Calculated properties

With rev-vdW-DF2, we obtain for orthorhombic PtSi (space group Pnma) an atomic volume of 15.3 Å^3/atom. Experiment gives PtSi (Pnma) a volume of 14.79 Å³/atom (diffraction). Calculations on gaseous OsOCl2⁺ (doublet, cation of: dichlorooxoosmium) with ωB97X-D3(BJ) yield a zero point energy (ZPE) of 0.163 eV. Calculations on the Al–vacancy pair in diamond cubic elemental silicon (charge -2, spin 1/2, about C2h symmetry, nucleus: Si with 3 Si at 2.35 to 2.41 Å and 1 Al at 2.74 Å, with the most spin, mean of 4 alike) with PBEsol on HSE06 geometries yield a net spin within the atom's Voronoi cell of 0.102 electrons. Calculations on P42/nmc Hf0.5Zr0.5O2 containing 6.25 cation% Gd, 3.12 cation% Ce and compensating vacancies on 1.56% of O sites (stress-free, one quasi-random Zr15Hf14Gd2CeO63 cell) with r2SCAN (remark: not checked against measurements) yield a shortest pseudocubic lattice parameter of 5.114 Å, an intermediate edge length of the pseudocubic cell of 5.132 Å and a long-axis lattice parameter of the pseudocubic cell of 5.203 Å. With ωB97M-V//ωB97X-D3(BJ), we obtain for gaseous MoO2Cl(NEtMe) (name: chloro(ethylmethylamido)dioxomolybdenum) (remark: not checked against measurements) an ionisation energy (vertical) of 9.51 eV, a VEA of 0.81 eV, an adiabatic electron affinity (AEA) of 1.79 eV and an anion vertical electron detachment energy (VEDE) of 2.74 eV. With PBEsol on rescaled r²SCAN geometries (VASP), we obtain for Si-site As at the (111) ISF in carborundum (SiC) (space group #216) (charge +1, relative to its site in the bulk on the polar fault's lower-energy side) (remark: not checked against measurements; uncertain by about 0.01 eV from the potential step across the fault) a site energy at 0.3 Å from the fault center toward the cation face (hexagonal stacking) of 0.139 eV, a segregation energy E_seg (negative if favourable) in locally hexagonal stacking, 2.2 Å from the fault centre on the anion-face side of 0.230 eV and a site energy at 2.8 Å from the fault center toward the cation face (cubic stacking) of 0.033 eV. With PBE0-D3(BJ)//ωB97X-D3(BJ), we obtain for the gas-phase dissociation HfEtCl3 → HfEtCl2 + Cl (remark: not checked against measurements) a ΔE_diss(0 K) of 5.39 eV. Calculations on a C atom (bonded to H, O and 2 C; one of 4 alike) of intact adsorbed Hf(OiPr)4 on β-Si3N4(0001) with 6.0 NH2 and 6.0 NH per nm² (coverage 0.67 per nm²) with HSE06 ΔSCF on r²SCAN+rVV10 geometries (remark: not checked against measurements) yield a core-level C 1s binding-energy shift (relative to C bonded to H, O and 2 C in gaseous Hf(OiPr)4) of -1.33 eV. Calculations on a C atom (bonded to 3 H and C; one of 5 alike) of gaseous pentaethoxoniobium (Nb(OEt)5) (isolated molecule) with r²SCAN ΔSCF on r²SCAN+rVV10 geometries (remark: its lab check passed, but lacked some of these elements) yield an EB(C 1s) (E_vac = 0, calibrated to one experimental line) of 290.31 eV, a C 1s chemical shift referenced to the carbon atom bonded to 4 H in the free CH4 molecule of -0.53 eV, an initial-state contribution to the carbon 1s chemical shift from carbon with 4 bonded hydrogen neighbours in CH4 vapour of 0.25 eV and a screening term in ΔEB(C 1s) relative to C bound to 4 H in CH4(g) of -0.78 eV. Calculations on the etch step (*Ge)(*GeH)(*Si)SiH + HCl(g) → (*GeH)(*Si)SiHCl + *GeH (HCl breaking the Si-Ge back bond) on Si0.5Ge0.5(100)(2×1) with two H per dimer (one on each atom) (at the Si that starts bonded to H at 1.49, Si at 2.36, Ge at 2.40 and Ge at 2.45 Å, whose 2.40 Å bond breaks, 1.22 nm² cell) with transition-state theory on rev-vdW-DF2//r²SCAN+rVV10 (remark: r2SCAN+rVV10 missed its lab check on barriers; a lower path may exist; one random arrangement of the alloy) yield a base-10 logarithm of the reaction rate in s⁻¹ per unoccupied site, starting from the gaseous reactant at 1 Torr and 25 °C of -14.2, a base-10 logarithm of the reaction rate in s⁻¹ per unoccupied site, starting from the gaseous reactant at 1 Torr and 250 °C of -6.8, a base-10 logarithm of the reaction rate in s⁻¹ per unoccupied site, starting from the gaseous reactant at 1 Torr and 600 °C of -2.7, a log10 of the forward rate constant (s⁻¹) at 25 °C, starting from the adsorbed reactant of -8.1 and a log10 of the forward rate constant (s⁻¹) at 250 °C, starting from the adsorbed reactant of 0.5. With PBEsol ΔSCF on r²SCAN+rVV10 geometries, we obtain for a C atom (in C4H13HfN2O; bonded to 3 H and N; C-N 1.45 Å) of the adsorbed product of the step O-Hf(C5H5)(NMe2)2* + H2O → O-Hf(NMe2)2(OH)* + CpH (earlier: HfCp(NMe2)3 binds at O-H and loses NMe2 as HNMe2) on α-cristobalite SiO2(101) with 4.9 single silanols per nm² (coverage 0.61 per nm²) (remark: not checked against measurements; the product may have lower forms) a XPS C 1s chemical shift referenced to C bonded to 3 H and one N in gaseous tris(dimethylamido)cyclopentadienylhafnium of 0.77 eV. With rev-vdW-DF2, we obtain for the decomposition of chemisorbed or physisorbed CHOH to surface-bound HCO and H on Al/Sc-terminated Al3Sc(111) a dTS(O-H), breaking bond of 1.34 Å, an imaginary frequency of the transition state (magnitude, rigid slab) of 1419 cm-1, a total net Bader charge of the adsorbed species in the TS geometry of -1.84 e and a ΔZPE‡ (forward) of -0.19 eV. Calculations on the gas-phase reaction Co(iPr-amd)3 + H2O → Co(OH)(iPr-amd)2 + HiPr-amd (iPr-amd: N,N'-diisopropylacetamidinato) with ωB97M(2)//PBE0-D3(BJ) (remark: not checked against measurements; a ground state's spin is unsure) yield a reaction enthalpy at 298 K of 100.7 kJ mol⁻¹. Calculations on RuO4 on clean Rh(111) (coverage 1.01 per nm², reacted: split into RuO3 (on Rh) and O (on Rh), 1 Ru-O bond opened) with rev-vdW-DF2 (remark: the same calculation in r2SCAN+rVV10 missed its lab check; other products may be lower) yield an energy of reactive adsorption from the gas phase, negative for exothermic adsorption of -3.48 eV. With LAK on r²SCAN geometries, we obtain for an In atom (bonded to 5 O; to 6 O without the defect; 2.38 Å from the defect) at an O vacancy (charge 0; the missing O was bonded to 3 In and 1 Ga; nearest metals In at 2.2 Å, Ga at 2.2 Å, In at 2.4 Å, In at 2.8 Å and In at 3.0 Å) in amorphous InGaZnO4 with a low mass density of 5.53 g cm⁻³ (remark: such values missed their lab check, which had only other elements; a learned potential made the glass) an indium-115 quadrupolar coupling C_Q of 136 MHz. With PBEsol ΔSCF on HSE06 geometries, we obtain for an In atom (bonded to 4 O at 2.01 to 2.18 Å; 2.4 Å from the defect's centre; 1.5 Å into the amorphous InGaZnO4 from the interface) at an O vacancy with added F (charge +1; 2.6 Å into the amorphous InGaZnO4 from the interface) in a stack of amorphous HfO2 on amorphous InGaZnO4 (remark: atoms' shifts narrowly missed their lab check; one small model of the interface; includes a wider rearrangement of the stack) an In 3d core-level shift relative to the same atom in the defect-free structure of 0.39 eV, an In 3d core-level shift in the initial-state approximation, with respect to the same atom in the absence of the defect of 0.38 eV and a screening part of the defect-induced In 3d core-level shift (same atom, with vs. without the defect) of 0.01 eV. Calculations on the reaction Ru(CH3C(CH2)C(CH2)CH2)* → Ru* + CH3C(CH2)C(CH2)CH2* on Ru(10-15) with RPBE//rev-vdW-DF2 (remark: the saddle has no imaginary mode on a rigid slab; the barrier may be far too high, as the path may not begin at the reactant's lowest pose) yield a barrier height from the adsorbed reactant to the transition state of 0.90 eV. With r²SCAN+rVV10, we obtain for atomic Cl adsorbed on TiN(111), with a full layer of O in the places of the next N (coverage 1.08 per nm²) (remark: not checked against measurements; an idealized termination; a bond of the surface opens) an E_ads (negative for stable adsorption) of -3.53 eV and an E(adsorbate/surface) − E(surface) − ½E(Cl2) of -2.22 eV. With r2SCAN, we obtain for a Si-site vacancy in zircon-type hafnium orthosilicate (net spin 3 μB at charge +1 and 2 μB at charge 0) (remark: the same atoms are lower as another defect; the spin is unsure; such values missed their lab check) a 1D effective phonon energy ħΩ, charge +1, +1/0 CCD of 27 meV, a Franck–Condon relaxation energy in charge state 0 after a vertical transition from charge state +1 of 1.12 eV, an electron–phonon coupling strength (Huang–Rhys factor) in charge state 0, from the geometry of charge state +1 of 28, a 1D effective phonon energy ħΩ, charge 0, +1/0 CCD of 32 meV and a photoluminescence linewidth at 0 K for recombination of a conduction-band electron with the defect in charge state +1 of 0.54 eV. Calculations on one W adatom on freestanding perfect h-BN monolayer with the in-plane lattice expanded by 6% biaxially (where it lands) with r²SCAN+rVV10 (remark: this method missed its lab check) yield an absolute out-of-plane displacement from the sheet mid-plane of 2.47 Å. With PBEsol, we obtain for the polar Pca2₁ phase of Hf0.5Zr0.5O2 with 6.25 cat.% Y and compensating vacancies on 1.56% of O sites ((111) film at -3% biaxial strain, one quasi-random Hf15Zr15Y2O63 cell, single domain, axis 1 the long one and 3 along the polarization as counted from fluorite) (remark: not checked against measurements) a stiffness tensor element c44 of 78 GPa, a stiffness tensor element c55 of 77 GPa and a stiffness tensor element c66 of 117 GPa. Calculations on the gas-phase oxidative addition Ru(chd)(CO)2 + HCl → RuH(chd)Cl(CO)2 (chd: 1,3-cyclohexadiene) with PW6B95-D3(BJ)//ωB97X-D3(BJ) (remark: the same calculation in ωB97M-V missed its lab check on transition metals' reaction enthalpies; the path may end in a higher isomer of the product) yield an enthalpy of reaction at 298 K of -95.2 kJ mol⁻¹. With HSE06 ΔSCF on r²SCAN+rVV10 geometries, we obtain for a surface Al atom (bonded to 5 O, and to Cl of the adsorbate; 2.0 Å below the adsorbate-free surface's top heavy atom) beside the adsorbed product of the step O-H* + HfCl4 → O-HfCl3* + HCl on amorphous Al2O3 with 7.2 OH groups/nm² (coverage 0.90 per nm²) (remark: its lab check passed, but had no case like this; one small patch, and a learned potential made the glass; the surface is metastable, as it has a lower form; its calibration, in a metal, may not carry over; the product may have lower forms) an Al 2p3/2 BE (vs. E_vac of the adsorbate-free surface, one-point calibration to experiment) of 79.65 eV. With r²SCAN+rVV10//rev-vdW-DF2, we obtain for the C(CHCH3)CHCHCHCH ring adsorbed on Ir(111) (remark: the same calculation in rev-vdW-DF2 missed its lab check on binding energies) a Gibbs adsorption energy within the harmonic approximation at 200 °C and 10 Pa of -2.73 eV, a Gibbs adsorption energy within the harmonic approximation at 300 °C and 10 Pa of -2.41 eV and a Gibbs adsorption energy within the harmonic approximation at 400 °C and 10 Pa of -2.09 eV.